zinc oxide in F-43m (+2% (001) biaxial strain) was studied in DFT (PBEsol), where its theoretical density equals 5.697 g/cm3, its mean NN distance equals 1.976 Å, its minimum first-shell distance around O equals 1.976 Å, its longest O–X distance (X = first-shell neighbor) equals 1.976 Å and its perpendicular strain ε_⊥ along the (001) normal equals -3.223 %. Measurements on unstrained ZnO (P63mc) find a density of 5.66 g/cm³ (300 K).

Within DFT (PBEsol), w-boron nitride (under +3% shear between [1-100] and [0001]) is found to have a bulk modulus of 386 GPa. In the lab, unstrained BN (wurtzite, P63mc) shows a bulk modulus of 400 GPa (300 K).

Within PET-OMAD-S (machine-learned potential), rock-salt TlCl in Fm-3m is found to have an atomic volume of 32 Å3/atom. Experiment gives TlCl (Pm-3m) a volume of 29.68 Å³/atom (diffraction).

V2TlS2 in I4/mmm was studied in DFT (PBEsol), where its atomic volume equals 18 Å3/atom.